We ran r2SCAN+D3(BJ) on a two-dimensional (2D) nanosheet of 6H-CdI2 in P-3m1, no. 164 (4L) and found that its EA is 3.94 eV. We ran PBE on the (11-20) ordered In0.5Al0.5Sb surface in P3m1, no. 156 (6.8 Å thin film) and found that its EA is 4.41 eV. When the (100) HfO2 surface in P42/nmc, no. 137 (5.3 Å thin film) is calculated with PBEsol, the EA is 2.10 eV. When HfO2 (phase not stated) is measured, the electron affinity is 2.7 eV. When the (100) Ga2AlAs3 surface in Imm2, no. 44 (6.1 Å thin film) is calculated with rSCAN, the EA is 4.86 eV. When the (11-20) CsCrS2 surface in R-3m, no. 166 (5.5 Å thin film) is calculated with HSE06 (remark: doubtful: the run may have ended in a false, metastable or unconverged electronic or spin state), the EA is 2.45 eV. We ran r2SCAN on the (010) alpha-CdP2 surface (11.0 Å thin film) and found that its EA is 3.84 eV. We ran PBE on the (100) monoclinic Ga2O3 surface (17.9 Å thin film) and found that its EA is 4.73 eV. Measurements on it find an electron affinity of 4 eV (single crystal, (100) face, photoemission spectroscopy). When the (100) surface of NaGeNO in Pca21 (11.2 Å film) is calculated with PBEsol, the EA is 3.26 eV. When the (11-20) surface of NaMoSO in R3m (6.1 Å film) is calculated with AM05, the EA is 2.77 eV. We ran optB88-vdW on a two-dimensional (2D) nanosheet of MoSSe in P63mc, no. 186 (3L) (remark: doubtful) and found that its EA is 3.87 eV. We ran LDA+SOC on a two-dimensional (2D) nanosheet of GeSb2Se2Te2 in R3m, no. 160 (1 layer thick) (remark: doubtful) and found that its EA is 4.57 eV. When the (11-20) alpha-LiGaO2 surface (4.4 Å thin film) is calculated with PBE, the EA is 3.44 eV. When a two-dimensional (2D) nanosheet of W3S5Se in Cm, no. 8 (2L) is calculated with HSE06 (remark: doubtful), the EA is 3.41 eV. When the (110) SiO2 surface in I-4, no. 82 (6.3 Å thin film) is calculated with LDA, the EA is 5.07 eV. When SiO2 (phase not stated) is measured, the electron affinity is 0.9 eV. We ran PBEsol on a neutral Se-on-Cd antisite defect (Se_Cd) (site 2 of 2) in a sheet of Cd2AsPSe6 (30-atom supercell) (remark: doubtful) and found that its EA is 4.87 eV. When a two-dimensional (2D) nanosheet of 2H-WTe2 (4L) is calculated with rSCAN, the EA is 3.79 eV.